| formula | symmetry | system | functional | remark | calculated E_g [eV] | expt. |
|---|---|---|---|---|---|---|
| triclinic ordered BaSrTiTe3.5Se0.5 | P1, no. 1 | under 4 GPa pressure | HSE06 | - | 1.17 | - |
| orthorhombic ordered InAs0.4Sb0.6 | Imm2, no. 44 | - | r2SCAN+D4 | - | 0.00 | InAs0.4Sb0.6 (alloy, F-43m): optical gap = 0.1 eV (298 K, approximate composition of gap minimum; may be raised by Moss-Burstein shift, optical absorption) |
| orthorhombic ordered Cd0.8Zn0.2S0.8Te0.2 | Imm2, no. 44 | - | HSE06 | - | 1.27 | - |
| MgTe | R-3m | +2% uniaxial strain along [11-20] | DSH | - | 3.29 | unstrained MgTe (phase not stated): band gap = 3.49 eV |
| CdMg2OTe2 | C222 | - | r²SCAN | - | 0.00 | - |
| CuAu-ordered GaAlAs2 | P-4m2 | -2.25% biaxial strain in the (100) plane, other dimensions held | LDA | - | 0.87 | - |
| enargite-type Cu3PS4 | - | biaxially strained by -1.5% in the (010) plane, cell otherwise fixed | B3PW91 | - | 2.68 | - |
| MgCdHgZnSe4 | Pm | - | DSH | - | 2.10 | - |
| Zn4S3Te | R3m | - | HSE06 | - | 1.21 | - |
| monoclinic ordered AlSI0.5Br0.5 | Cm, no. 8 | [010], [100] shear strain component = +3.6% | MGGAC | - | 2.88 | - |
| tetragonal Hf3ScTi4P4 | I4mm, no. 107 | - | r2SCAN+SOC | - | 0.00 | - |
| chalcopyrite ZnSiN2 | - | biaxially strained by +2% in the (110) plane, cell otherwise fixed | HISS | - | 5.29 | - |
| trigonal Pd2In3 | P-3m1, no. 164 | uniaxial strain ∥ [11-20]: +2%, transverse dimensions constant | HSE06 | - | 0.00 | - |
| orthorhombic Li2H4O2BrI | Pmm2, no. 25 | ε_[001] = +1%, uniaxial | DD-RSH-CAM | - | 6.43 | - |
| monoclinic SnSe2O6 | P21/c, no. 14 | - | r²SCAN | - | 4.00 | - |
| trigonal GaBP2 | P3m1, no. 156 | biaxial ε_∥ = +1.5%, (0001) plane | HSE06 | - | 0.96 | - |
| tetragonal InGa2P3 | I-4m2, no. 119 | biaxial ε_∥ = -2.4%, (001) plane | DD-RSH-CAM | - | 1.94 | - |
| orthorhombic K5H4Cl | Immm, no. 71 | - | LAK | - | 4.09 | - |
| rhombohedral LiAgTa2Se6 | R3, no. 146 | - | HSE06 | - | 1.21 | - |
| hexagonal Nb2Mo3N5 | P-6m2, no. 187 | lattice parameters set to W2Mo3N5 values | HSE12s | - | 0.00 | - |
| trigonal Ta3TiVN5 | P3m1, no. 156 | - | HISS | - | 0.00 | - |
| rhombohedral SrAlGaB2O7 | R3, no. 146 | biaxial ε_∥ = +3%, (0001) plane | HSE06 | - | 5.93 | - |
| rhombohedral BaMgSe2O6 | R-3, no. 148 | - | HSE06 | - | 5.79 | - |
| Ti2Sn | I4/mmm | - | HSE06 | - | 0.00 | - |
| monoclinic BiSbTi4O11 | Cm, no. 8 | - | AM05+U | - | 2.35 | - |
| orthorhombic IrPt2Ag | Pmmm, no. 47 | - | HSE06 | - | 0.00 | - |
| K2FeGeTe4 | I-42m | +1% uniaxial strain along [001] | r²SCAN | - | 0.26 | - |
| CsRbCa2Sb2 | P4mm | on the lattice of CsRbCa2Bi2 | HISS+SOC | - | 2.08 | - |
| trigonal HfMoSe2Te2 | P3m1, no. 156 | - | LDA | - | 0.00 | - |
| tetragonal ordered Zn0.5Cd0.5Se | P4/mmm, no. 123 | - | HSE06 | - | 0.00 | Zn0.5Cd0.5Se (alloy, F-43m): band gap = 2.1 eV (experimental value quoted from Adachi's 2009 compilation) |
| tetragonal Rb5AgSOTe | P4mm, no. 99 | - | AM05 | - | 1.63 | - |
| orthorhombic Al2B3As3Sb2 | Imm2, no. 44 | under 4 GPa pressure | HISS | doubtful | 0.30 | - |